CsMn4AsTe3 (Amm2)
functional: r2SCAN+rVV10
formation energy: -0.7 eV/atom

orthorhombic CrSrO2 (Cmcm)
functional: r2SCAN
volume: 15 Å³/atom

(3-2-12) rhombohedral AlGa4Cu3V12N4 surface (R3)
functional: PBEsol
surface energy: 2.7 J/m2

monoclinic GeBO3 (Cm)
functional: r2SCAN
net magnetic moment: 0.0 μB/atom

La2HfO5 (C2/c)
functional: a learned potential, on a structure that the potential relaxed and DFT didn't
volume by a learned potential, on a structure that it relaxed and DFT didn't: 14.04 Å³ per atom
formation energy by a learned potential, on a structure that it relaxed and DFT didn't: -3.850 eV per atom
energy above rivals by a learned potential, on a structure that it relaxed and DFT didn't: 32 meV per atom

orthorhombic ZrNiSe5 (Pmn2_1)
functional: r2SCAN+rVV10
formation energy: -0.8 eV/atom

triclinic MnCo2SiO6 (P-1)
functional: r2SCAN+U
largest atomic moment: 3.40 μB
magnetisation: 0.44 T
lead of parallel spins over the best other order: -21 meV per magnetic atom

trigonal Th14SbAs6O7N7 (P3)
functional: r2SCAN+rVV10
net magnetic moment: 0.0 μB/atom

tetragonal Al2RhFe (P4/mmm)
functional: revTPSS
remark: the magnetic order is undecided
net magnetic moment: 0.1 μB/atom

orthorhombic PbMgNa2 (Cmcm)
functional: r2SCAN
volume: 30 Å³/atom
expt.: PbMgNa2 (P63/mmc): volume = 28.75 Å³/atom (293 K, diffraction)

orthorhombic NiFeSi (Pnma)
functional: PBEsol
calculated band gap: 0.0 eV

MoCo3Ni3 (P63/mmc)
functional: r2SCAN
density: 9.10 g/cm³
energy above competing phases: 290 meV/atom
cohesive energy: 4.57 eV/atom
states at Fermi level: 0.67 per eV per atom